hohmannite (Fe2O(SO4)2·8H2O) (P-1): calculated and measured properties

Volume
- calculated, r²SCAN+U+rVV10: 8.87 Å³/atom
- experiment: 9.30 Å³/atom (diffraction)

Density
- calculated, r²SCAN+U+rVV10: 2.35 g/cm³
- experiment: 2.2 g/cm³ (hohmannite)
- experiment: 2.255 g/cm³ (hohmannite, measured specific gravity)